Computed values

HSE run on monoclinic MnAlB in C2/m finished: volume per atom = 10.1 Å^3/atom
MS-B86bl run on monoclinic MnCoC2 in Pm finished: volume per atom = 8.3 Å^3/atom
GGA-PBEsol run on orthorhombic Cr3Ir13 in Amm2 (remark: doubtful) finished: volume per atom = 13.6 Å^3/atom
GGA-PBEsol run on trigonal Cd8Se3Te5 in P3m1 finished: volume per atom = 31.6 Å^3/atom
PET-OMAD-S+D3(BJ) (machine-learned potential) run on rhombohedral Pb2Zn3Te5 in R3m, at 3 gigapascals finished: volume per atom = 30.2 Å^3/atom
HSE run on tetragonal Hf3Pb2 in P4/mbm finished: volume per atom = 23.1 Å^3/atom
GGA-PBEsol run on cubic SrPtGe in P213 finished: volume per atom = 23.8 Å^3/atom
HSE run on tetragonal Cs2InCl5 in P4/mmm finished: volume per atom = 37.3 Å^3/atom
GGA-PBEsol run on tetragonal ScNiBi2 in P4/nmm, at 0.5 gigapascals finished: volume per atom = 21.5 Å^3/atom
r²SCAN run on In4GaN5 in I-4, +2.4% biaxial strain in the (001) plane finished: volume per atom = 14.9 Å^3/atom
LDA run on orthorhombic Hg7O3Cl2 in Pbcm, biaxial ε∥ = -2%, (001) plane (remark: doubtful: it relaxed to a cell whose proportions differ from the given one's by over 8%) finished: volume per atom = 21.0 Å^3/atom [measured: unstrained Hg7O3Cl2 (Pbcm): volume = 22.09 Å³/atom (diffraction)]
GGA-PBEsol run on orthorhombic Sn3GeSi2 in C222 (remark: doubtful: it relaxed to a cell whose proportions differ from the given one's by over 8%) finished: volume per atom = 27.4 Å^3/atom